First-principles data

| Compound | Space group | Case | Functional | Result | measured |
|---|---|---|---|---|---|
| trigonal Ta3TiC2Pb2 | P3m1, trigonal | - | PBEsol | elastic stiffness constant C33 244.4 GPa; elastic stiffness constant C44 80.17 GPa; VRH Poisson's ratio 0.285; longitudinal sound velocity v_l (polycrystalline) 4.435 km/s; speed of sound (shear waves, polycrystal) 2.432 km/s; Debye characteristic temperature from elastic data 321.5 K | - |
| rhombohedral Sc4LiCu2Zn | R-3m, rhombohedral | - | r2SCAN | elastic stiffness constant C33 130.0 GPa; elastic stiffness constant C44 32.33 GPa; VRH Poisson's ratio 0.291; longitudinal sound velocity v_l (polycrystalline) 5.303 km/s; speed of sound (shear waves, polycrystal) 2.881 km/s; Debye characteristic temperature from elastic data 365.0 K | - |
| rhombohedral Li2SiWO6 | R3, rhombohedral | - | r2SCAN | elastic stiffness constant C33 143.1 GPa; elastic stiffness constant C44 25.25 GPa; VRH Poisson's ratio 0.291; longitudinal sound velocity v_l (polycrystalline) 5.720 km/s; speed of sound (shear waves, polycrystal) 3.106 km/s; Debye characteristic temperature from elastic data 484.2 K | - |
| tetragonal Sr4CaCd | P4/mmm, tetragonal | - | r2SCAN | elastic stiffness constant C33 19.64 GPa; elastic stiffness constant C44 10.92 GPa; VRH Poisson's ratio 0.285; longitudinal sound velocity v_l (polycrystalline) 2.946 km/s; speed of sound (shear waves, polycrystal) 1.614 km/s; Debye characteristic temperature from elastic data 149.3 K | - |
| low cristobalite (SiO2) | - | - | r2SCAN | elastic stiffness constant C33 46.77 GPa; elastic stiffness constant C44 75.32 GPa; VRH Poisson's ratio -0.235; longitudinal sound velocity v_l (polycrystalline) 5.551 km/s; speed of sound (shear waves, polycrystal) 4.283 km/s; Debye characteristic temperature from elastic data 560.9 K | C33 = 42.4 GPa (single crystal, Brillouin scattering), C44 = 67.2 GPa (Brillouin scattering), Poisson's ratio = -0.16 (α-cristobalite, average over directions), Debye temperature = 475 K (cristobalite, low-temperature limit); SiO2 (amorphous): transverse speed of sound = 3.75 km/s (approximate); SiO2 (quartz, P3121): longitudinal speed of sound = 5736 m/s |
| Sr2ScIn3O8 | R-3m | - | PBEsol | elastic stiffness constant C33 188.7 GPa; elastic stiffness constant C44 27.34 GPa; VRH Poisson's ratio 0.387; longitudinal sound velocity v_l (polycrystalline) 5.507 km/s; speed of sound (shear waves, polycrystal) 2.366 km/s; Debye characteristic temperature from elastic data 324.1 K | - |
| hexagonal K4Na2SbBi | P-6m2, hexagonal | - | PBEsol | elastic stiffness constant C33 27.28 GPa; elastic stiffness constant C44 7.77 GPa; VRH Poisson's ratio 0.231; longitudinal sound velocity v_l (polycrystalline) 3.059 km/s; speed of sound (shear waves, polycrystal) 1.810 km/s; Debye characteristic temperature from elastic data 178.3 K | - |
| LaMnSbO6 | P312 | - | r2SCAN+rVV10 | elastic stiffness constant C33 190.1 GPa; elastic stiffness constant C44 62.54 GPa; largest local magnetic moment (spin contribution) 2.640 μB; orbital moment of the most magnetic element -0.018 μB; VRH Poisson's ratio 0.326; longitudinal sound velocity v_l (polycrystalline) 6.386 km/s | - |
| tetragonal ZrNiAuSi2 | I-4m2, tetragonal | on the lattice of ZrNiCuSi2 | r2SCAN | elastic stiffness constant C33 407.8 GPa; elastic stiffness constant C44 100.8 GPa; VRH Poisson's ratio 0.345; longitudinal sound velocity v_l (polycrystalline) 6.227 km/s; speed of sound (shear waves, polycrystal) 3.029 km/s; Debye characteristic temperature from elastic data 421.8 K | - |
| tetragonal Mg4LaAl3 | P4/mmm, tetragonal | on the lattice of Mg4LaGa3 | r2SCAN | elastic stiffness constant C33 108.5 GPa; elastic stiffness constant C44 39.87 GPa; VRH Poisson's ratio 0.265; longitudinal sound velocity v_l (polycrystalline) 6.181 km/s; speed of sound (shear waves, polycrystal) 3.497 km/s; Debye characteristic temperature from elastic data 409.8 K | - |
| tetragonal Ru3IrNiAl5 | P4mm, tetragonal | - | PBEsol | elastic stiffness constant C33 358.8 GPa; elastic stiffness constant C44 124.4 GPa; VRH Poisson's ratio 0.271; longitudinal sound velocity v_l (polycrystalline) 6.454 km/s; speed of sound (shear waves, polycrystal) 3.619 km/s; Debye characteristic temperature from elastic data 510.9 K | - |
| rhombohedral Ta7Pd6 | R-3m, rhombohedral | on the lattice of Ta7Ni6 | r2SCAN | elastic stiffness constant C33 638.5 GPa; elastic stiffness constant C44 108.8 GPa; VRH Poisson's ratio 0.336; longitudinal sound velocity v_l (polycrystalline) 6.038 km/s; speed of sound (shear waves, polycrystal) 3.000 km/s; Debye characteristic temperature from elastic data 413.4 K | - |
| tetragonal MgNi2B2 | I4/mmm, tetragonal | - | HSE06 | elastic stiffness constant C33 304.3 GPa; elastic stiffness constant C44 93.65 GPa; VRH Poisson's ratio 0.315; longitudinal sound velocity v_l (polycrystalline) 7.368 km/s; speed of sound (shear waves, polycrystal) 3.829 km/s; Debye characteristic temperature from elastic data 597.1 K | - |
| Mo4TiSSe9 | P3m1 | - | rVV10 | elastic stiffness constant C33 47.21 GPa; elastic stiffness constant C44 13.46 GPa; VRH Poisson's ratio 0.254 | - |
| tetragonal Au2CuSnTe4 | I-42m, tetragonal | - | HSE06 | elastic stiffness constant C33 67.19 GPa; elastic stiffness constant C44 24.38 GPa; VRH Poisson's ratio 0.366; longitudinal sound velocity v_l (polycrystalline) 3.147 km/s; speed of sound (shear waves, polycrystal) 1.445 km/s; Debye characteristic temperature from elastic data 155.4 K | - |
| tetragonal Pd4Ag2AlZn | P4/mmm, tetragonal | - | HSE06 | elastic stiffness constant C33 172.3 GPa; elastic stiffness constant C44 75.09 GPa; VRH Poisson's ratio 0.316; longitudinal sound velocity v_l (polycrystalline) 4.543 km/s; speed of sound (shear waves, polycrystal) 2.356 km/s; Debye characteristic temperature from elastic data 317.1 K | - |